Simulation summary

Ca4Pb2Bi (I-42d) by DFT (PBEsol) → mean atomic volume 31.4 A^3/atom
ZnTiMoO6 (R3) by r²SCANh → mean atomic volume 11.9 A^3/atom
tetragonal SrTiO3 (I4/mcm) by r²SCAN+rVV10 → mean atomic volume 11.8 A^3/atom [expt.: volume 11.84 Å³/atom (diffraction)]
SnTa2MoS6 (P6_322) by DFT (PBEsol) → mean atomic volume 20.1 A^3/atom
SF4 (Fdd2) by rev-vdW-DF2 → mean atomic volume 16.0 A^3/atom
KO2 (Cmce) by HSE06+D3 → mean atomic volume 17.9 A^3/atom [expt.: KO2 (I4/mmm): volume 18.16 Å³/atom (diffraction)]
NdRhTe (F-43m) by r²SCAN+rVV10 → mean atomic volume 24.1 A^3/atom
LiCuO2 (I4/m) by r²SCAN+U → mean atomic volume 11.7 A^3/atom
K5Ba2Te3 (R3m) by r²SCAN+rVV10 → mean atomic volume 56.6 A^3/atom
NaMnN2 (I-42d), no spin by r2SCAN meta-GGA → mean atomic volume 12.7 A^3/atom
Y5Ga2Pb13 (Pmm2) by r2SCAN meta-GGA → mean atomic volume 28.0 A^3/atom
Fe2CoAs2P4 (Pbca) by r2SCAN meta-GGA → mean atomic volume 13.4 A^3/atom
TeS2 (P-3m1) by vdW-DF-cx → mean atomic volume 23.8 A^3/atom
Sc3GeB (Pm-3m) by r2SCAN meta-GGA → mean atomic volume 19.0 A^3/atom
InAsSe (Pnma) by rev-vdW-DF2 → mean atomic volume 27.0 A^3/atom
Cu4CdZnO8 (I-4m2) by r2SCAN meta-GGA → mean atomic volume 11.8 A^3/atom